DFT results

VSi5C6 (space group P3m1), spins ferromagnetic by LDA (remark: doubtful: it includes the strain energy of another functional's geometry) -> formation energy per atom -0.14 eV/atom
ordered BeSe$_{0.25}$S$_{0.75}$ (space group P-43m, No. 215) by HSE06@PBE -> computed lowest direct band-gap energy E$_{dir}$ 3.595 eV
CdI2-type HfS$_{2}$ by PET-OMAD-S+D3(BJ) (machine-learned potential) (remark: without LO-TO splitting) -> highest optical phonon frequency at Γ 337 cm^-1; vs expt.: highest zone-centre phonon 336 cm⁻¹ (single crystal, Raman scattering)
ordered Ge$_{0.25}$Si$_{0.75}$O$_{2}$ (space group Pmm2, No. 25) by rigid-ion Morse (force field) -> energy difference ΔE with respect to the Immm ordered configuration 0.690 meV/atom
Ta$_{2}$V$_{2}$C$_{3}$Si (space group R3m, No. 160) by r2SCAN+rVV10 (remark: doubtful: it includes the strain energy of another functional's geometry) -> formation energy per atom -0.53 eV/atom
CoPdB (space group Ima2, No. 46) by AM05 -> computed E$_{g}$ 0.00 eV
sinoite (Si$_{2}$N$_{2}$O), +1% strain applied along the [100] axis by GW (G0W0@PBE) -> computed lowest direct band-gap energy E$_{dir}$ 6.895 eV
WMoP2I2 (space group P-6m2, hexagonal) by GGA-PBE -> density of states N(E) averaged over approximately E$_{F}$ ± 0.2 eV 0.628 states/eV per atom